Calculated properties

formula  space group  system  method  remark  result  observed
triiron silicide  Fm-3m  -0.8% uniaxial strain along [001]  DFT (PBEsol)  -  net spin moment 1.18 Bohr magnetons per atom  unstrained Fe3Si (Fm-3m): saturation moment per atom = 1.2 μB (saturation magnetization)
BaHgGa2Al intermetallic  I-4m2  on the lattice of BaZnGa2Al  DFT (PBEsol)  -  lowest optical phonon frequency at Γ (imaginary shown as negative) 58.12 1/cm  -
Mg4Cu2In  R-3m  -  PET-MAD-S 1.6 (machine-learned potential)  -  mean atomic volume 18.4 Å3/atom  -
Ba2Cd3Ge  R-3m  -  DFT (PBEsol)  without LO-TO splitting  highest phonon wavenumber at q = 0 (without LO–TO splitting) 145 1/cm  -
AgInCl4  I-4  at 1.5 GPa  r²SCAN+D3(BJ)  -  computed minimum direct energy gap 2.811 eV  -
zinc cadmium tin oxide ZnCdSn3O8  Cm  +0.5% uniaxial strain along [010]  r²SCAN+D3(BJ)-ATM  -  computed band-gap energy 1.90 eV  -
LaZn4Ag2  I4/mmm  -  r2SCAN meta-GGA  -  mean atomic volume 18.1 Å3/atom  -
Ba2CoIr3Cu2 intermetallic  Pm  -  r2SCAN meta-GGA  -  volumetric mass density 9.630 g cm⁻³; mean nearest-neighbour distance 2.618 Å; unit-cell parameter a 6.110 Å; lattice parameter b 4.318 Å; c 7.436 Å; cell angle beta (conventional cell) 114.2 degrees  -
Mg3Au2Cu  Cmmm  -  r2SCAN meta-GGA  without LO-TO splitting  highest phonon wavenumber at q = 0 (without LO–TO splitting) 288 1/cm  -
InAl4P2Sb3  R3m  at 4 GPa  HSE06 hybrid DFT  -  mean atomic volume 25.2 Å3/atom  -
platinum(IV) sulfide  R-3m  -  evGW0@r²SCAN  -  computed minimum direct energy gap 1.613 eV  -
scandium gallium aluminum nitride ScGaAl2N4  P3m1  -1.5% uniaxial strain along [0001], other dimensions held  HSE06 hybrid DFT  -  computed band-gap energy 4.18 eV  -
SrCaNI  R-3m  -  DFT (PBEsol)  -  m_e* 0.50 m_0  -
Mg2Cd2HgSeTe4  Cm  -2% biaxial strain in the (010) plane  r2SCAN meta-GGA  -  lowest optical phonon frequency at Γ (imaginary shown as negative) 19.39 1/cm  -
antifluorite dimagnesium germanide  Fm-3m  -  PET-OMAD-S (machine-learned potential)  -  bulk modulus K 49 GPa  bulk modulus = 54.6 GPa (single crystal, from measured single-crystal elastic constants)
Tl3TeBr  C2/m  +3% biaxial strain in the (100) plane, other dimensions held  HSE06 hybrid DFT  -  computed minimum direct energy gap 1.205 eV; strain energy per atom 6.111 meV atom⁻¹; mean in-plane stress σ_∥ (positive = tensile) 0.772 GPa  -
InHBr  C2/m  -  HSE06 hybrid DFT  -  computed band-gap energy 2.50 eV  -
barium platinum gold germanide BaPtAuGe2  I-4m2  -  HSE06 hybrid DFT  -  ΔE_f -0.60 eV per atom  -
calcium scandium oxide  Cmcm  -  DFT-LDA  doubtful: it includes the strain energy of another functional's geometry  ΔE_f -3.80 eV per atom  -
barium calcium selenide BaCaSe2  P4/mmm  -  r2SCAN meta-GGA  -  mean atomic volume 32.1 Å3/atom  -
RbMgAs3O6  R3  -  r²SCAN-L  -  direction-averaged hole mass m_h (harmonic mean) 2.226 m_0  -
LaCoCd5 intermetallic  P4/mmm  on the lattice of LaCoIn5  HSE06 hybrid DFT  doubtful: the cells may be in different spin or electronic states, so their differences needn't come from the stated change  density of states within about 0.2 eV of the Fermi energy 0.662 states/eV per atom; spin polarization near the Fermi level -5.65 %; largest local magnetic moment (spin contribution) 2.185 μ_B  -
Y2Lu2O  P4/mmm  -  DFT (PBEsol)  -  ΔE_f -1.14 eV per atom  -
barium calcium antimonide BaCaSb  P4/nmm  -  WC  doubtful: the average over energy may be far from the value at the Fermi level itself, and can even change the other way  density of states within about 0.2 eV of the Fermi energy 1.545 states/eV per atom  -
AgBSe2  I-42d  -  r2SCAN meta-GGA  -  volumetric mass density 6.011 g cm⁻³; mean nearest-neighbour distance 2.230 Å; unit-cell parameter a 5.783 Å; c 9.140 Å; B–neighbour distance averaged over the 4 closest atoms 2.089 Å  -
GaAl6BN8  P-4m2  -  PET-OMat-S (machine-learned potential)  -  C44 178.7 GPa; ν (Hill average) 0.229; Vickers hardness H_V from an empirical formula 19.98 GPa; polycrystalline longitudinal sound velocity 10.18 km s⁻¹; shear sound speed (polycrystalline) 6.038 km s⁻¹; Debye temperature derived from elastic moduli 920.0 K  -
Cs2Be2Br5Cl  Cm  -  EV93  -  m_e* 0.41 m_0  -
rubidium lithium bromide RbLiBr2  R-3m  -  DFT (PBEsol)  -  static k value 10.9  -
Ag2In2Se3S  Pm  -  DFT (PBEsol)  -  ΔE_f -0.33 eV per atom  -
NbWAl  Imma  -  DFT (PBEsol)  -  lowest optical phonon frequency at Γ (imaginary shown as negative) 79.22 1/cm; electron-phonon coupling parameter 0.478; electron mean free path (EMFP) at 300 K 3.853 nm  -
Cd6TeSe5  Cm  -  SCAN+rVV10  doubtful: it includes the strain energy of another functional's geometry  E_mix (ref. CdSe and CdTe, both R3m) 9.032 meV atom⁻¹  -
Cs2CdCl2Br2  I4/mmm  -  r²SCAN+D3(BJ)-ATM  -  lowest optical phonon frequency at Γ (imaginary shown as negative) 40.52 1/cm; average high-frequency dielectric constant 2.938; long-wavelength refractive index n_∞ averaged over polarisation directions 1.714; Δn (n_e − n_o) 0.005  -